Calculated properties

r2SCAN predicts that LiAg2BiCl6 (R3) has a lowest optical phonon at the zone centre (negative if imaginary) of 35.15 cm⁻¹, a mean electronic relative permittivity of 3.869, a long-wavelength refractive index (mean over directions) of 1.967 and a birefringence (extraordinary less ordinary index) of -0.049.

PET-OMAD-S (machine-learned potential) predicts that P4Te3 (R-3m) has a lowest optical phonon at the zone centre (negative if imaginary) of 72.78 cm⁻¹.

PBEsol predicts that Ca₂SrBaO₂S₂ (P3m1, #156) has a calculated smallest direct gap of 3.185 eV.

PET-OMat-S (machine-learned potential) gives Sn2GePb5 (Pm) (+4.5% biaxial strain in the (001) plane) a lowest optical phonon at the zone centre (negative if imaginary) of 12.29 cm⁻¹.

r2SCAN predicts that SrNbNO2 (I4cm) has an energy of formation of -2.5 eV per atom.

WC gives InSc (P4/mmm) a resistivity times mean free path, ρλ (along c) of 13.62 10⁻¹⁶ Ω m².

rVV10 predicts that Al2Si (P-3m1) has a volume of 19 Å³ per atom.

HSEsol predicts that Si₃C (R3̄m, #166) has a volume of 15 Å³ per atom.

LAK predicts that Pt2PdGa (Fmmm) (remark: doubtful: it includes the strain energy of another functional's geometry) has an energy of formation of -0.4 eV per atom.

Stillinger-Weber (force field) gives ordered CdS₀.₆Se₀.₄ (I4̄m2, #119) (-2% uniaxial strain along [001]) a volume of 26 Å³ per atom.

HSE06 gives rock-salt CaO (Fm-3m) a volume of 14 Å³ per atom. In the lab, it shows a volume of 13.97 Å³/atom (293 K, diffraction).

OFR2 predicts that MoWSi₂C₄ (P3m1, #156) has a density of states within about 0.2 eV of the Fermi level of 0.399 states/eV per atom.

PBEsol predicts that Al₂GaB₂N₅ (Imm2, #44) has a volume of 9 Å³ per atom.

r2SCAN predicts that Ni₄BP (P4/mmm, #123) has a lattice constant a of 3.500 Å, a lattice constant c of 5.143 Å, a density of 7.288 g/cm³ and a mean distance to the nearest neighbour of 2.140 Å.

HSE06 predicts that Mg2AsP7 (P1) (+1% biaxial strain in the (001) plane) has a lattice constant a of 5.187 Å, a lattice constant b of 5.253 Å, a lattice constant c of 7.565 Å, a density of 2.774 g/cm³, a mean distance to the nearest neighbour of 2.284 Å and a shortest distance from As to its first shell of neighbours of 2.296 Å.

LDA gives BiCdNa (F4̄3m, #216) an energy of formation of -0.2 eV per atom.

optB88-vdW predicts that Ba₂BO₃Br (P321, #150) has an energy of formation of -3.0 eV per atom.

r2SCAN predicts that MgGe2 (R-3m) has a density of states within about 0.2 eV of the Fermi level of 0.234 states/eV per atom, a mean Fermi velocity of 7.608 10⁵ m/s, a shear modulus (Hill average) of 32.46 GPa, a Young's modulus (Hill average) of 82.36 GPa, an elastic constant C11 of 115.4 GPa and an elastic constant C12 of 28.89 GPa.

MGGAC predicts that In₅Al₂As₄Bi₃ (R3m, #160) (on the lattice of In5Al2As4Sb3) has a density of states within about 0.4 eV of the Fermi level of 0.035 states/eV per atom.

PBEsol predicts that Zn5S2Te3 (I-4m2) has an elastic Debye temperature of 258.5 K.

r2SCAN gives Fe8Co3Ni (C2/m) a calculated band gap of 0.0 eV.

MS1 predicts that ordered Zr₀.₅Ti₀.₅Al₃ (P6̄m2, #187) has a volume of 17 Å³ per atom.

PET-MAD-S 1.6 (machine-learned potential) predicts that Pb₃Sn₃C₄Ge₂ (Cm, #8) has a shear modulus (Hill average) of 42.02 GPa, a Young's modulus (Hill average) of 106.9 GPa, a highest zone-centre vibration of the computed cell of 571.8 cm⁻¹, an energy of mixing from Pb3C2Ge and Sn3C2Ge in the Imm2 structure of 1.198 meV/atom, a Poisson's ratio (Hill average) of 0.272 and a longitudinal speed of sound in a polycrystal of 4.166 km/s.

r2SCAN predicts that CuAuZnGeTe4 (I-4) has an energy of formation of -0.2 eV per atom.

HSE12 predicts that MnCa₂TeO₆ (Fm3̄m, #225) (remark: not the ground state; doubtful) has a hole mass (harmonic mean over directions) of 0.800 m_e.

HSE06 predicts that BaLaTe2 (R-3m) (+1% biaxial strain in the (0001) plane) has a density of states within about 0.2 eV of the Fermi level of 0.431 states/eV per atom, a mean Fermi velocity of 6.001 10⁵ m/s, an energy relative to the unstrained cell of 1.410 meV/atom and a mean in-plane stress, positive in tension of 0.550 GPa.

PBEsol gives RbAg₂PS₄ (I4̄2m, #121) a hole mass (harmonic mean over directions) of 0.588 m_e, a shear modulus (Hill average) of 14.30 GPa, a Young's modulus (Hill average) of 38.83 GPa, an elastic constant C11 of 75.88 GPa and an elastic constant C12 of 57.55 GPa.

AM05 gives CdSr₂O₃ (Imm2, #44) a volume of 16 Å³ per atom.

LDA predicts that WMoY₂O₈ (C2, #5) (remark: doubtful: it includes the strain energy of another functional's geometry) has an energy of formation of -3.1 eV per atom.

r2SCAN predicts that HgTl₂SiSe₄ (I4̄2m, #121) (+3% biaxial strain in the (100) plane) has a lowest optical phonon at the zone centre (negative if imaginary) of 16.83 cm⁻¹.

PET-OMAD-S (machine-learned potential) predicts that AgPtNb₆ (Pm3̄, #200) has a bulk modulus of 180 GPa.

r2SCAN gives ZnIrHfMg (F4̄3m, #216) a resistivity at 300 K of 27 μΩ cm.